Compound	Symmetry	System	expt.	Method	Remark	Result
trigonal Al3 As1 P2	P3̄m1, No. 164	-	-	GFN1-xTB (tight binding)	-	V/N 17 Å^3/atom
cubic C4 Si1 Ta3	P4̄3m, No. 215	-	-	GGA-PBE	-	N(E) within ~0.2 eV of E_F 0.568 states/eV per atom
hexagonal Nb4 S8 V1	P6₃/mmc, No. 194	-	-	MACE-MPA-0 (machine-learned potential)	-	V/N 18 Å^3/atom
L12 CoNi3	Pm-3m	-	CoNi3 (alloy, Fm-3m): saturation moment per atom = 0.9625 μB (magnetic induction)	DFT-LDA	-	net magnetization 0.9 Bohr magnetons per atom
monoclinic Nb1 O8 Ta1 V2	Pm, No. 6	ferromagnetic configuration	-	DFT-LDA	-	formation energy -2.9 eV/atom
trigonal N2 P1 V6	P3̄1m, No. 162	sheared by +6.75% between the [112̄0] and [11̄00] axes	-	GGA-PBEsol	-	N(E) within ~0.2 eV of E_F 0.749 states/eV per atom; E_strained − E_unstrained 11.59 meV atom⁻¹; shear stress 4.425 GPa
monoclinic Ge4 Si7 Sn3	Cm, No. 8	(010) in-plane biaxial strain of +2.4%	-	GGA-PBE	-	unit cell dimension a 18.32 Å; lattice constant b 4.054 Å; unit-cell edge length c 10.28 Å; density ρ 3.964 g/cm^3; average nearest-neighbour interatomic distance 2.482 Å; minimum distance from Sn to its nearest neighbors 2.594 Å
orthorhombic BN (boron nitride)	Fmm2, No. 42	-	-	rev-vdW-DF2	-	relative energy vs. the P63/mmc polymorph -0.01 meV atom⁻¹
InGaBiI	P63mc	-	-	SevenNet-l3i5 (machine-learned potential)	doubtful: it includes the strain energy of another functional's geometry	formation energy 0.0 eV/atom
rhombohedral B4 Mo1 W1	R3̄m, No. 166	(101̄0) in-plane biaxial strain of +1.5%	-	DFT-LDA	-	calculated band gap E_g 0.0 eV
orthorhombic Co4 Ni1 Si10	Immm, No. 71	(001) plane strained biaxially by +1.6%, remaining dimensions unchanged	-	r²SCAN	-	N(E) within ~0.4 eV of E_F 0.284 states/eV per atom; E_strained − E_unstrained 8.440 meV atom⁻¹; mean biaxial stress (tension positive) 6.574 GPa
YCI	-	sheet, +2.4% biaxial strain in its plane	-	GGA-PBE	-	E_vac − E_F 4.4 eV
triclinic Fe4 Li3 O8 Sn1	P1̄, No. 2	-	-	PBE+U	-	unit cell dimension a 6.028 Å; lattice constant b 6.031 Å; unit-cell edge length c 6.107 Å
fcc copper	-	-	-	GGA-PBEsol	-	N(E) within ~0.2 eV of E_F 0.285 states/eV per atom; mean magnitude of the group velocity on the Fermi surface 11.33 10⁵ m/s; energy relative to bcc -37.83 meV atom⁻¹
TiN	Fm-3m	on the lattice of ScN	unstrained TiN (Fm-3m): Young's modulus = 440 GPa; unstrained TiN (cubic, Fm-3m): shear modulus = 192 GPa, C11 = 625 GPa, C12 = 165 GPa	PBE+rVV10L	-	N(E) within ~0.2 eV of E_F 0.558 states/eV per atom; mean magnitude of the group velocity on the Fermi surface 5.666 10⁵ m/s; VRH shear modulus G 105.4 GPa; polycrystalline Young's modulus (Hill) 243.7 GPa; stiffness matrix element C11 218.9 GPa; stiffness matrix element C12 67.46 GPa
tetragonal perovskite rubidium tantalate	P4mm, No. 99	-	-	GGA-PBEsol	doubtful: it includes the strain energy of another functional's geometry	relative energy vs. the Amm2 polymorph 1.81 meV atom⁻¹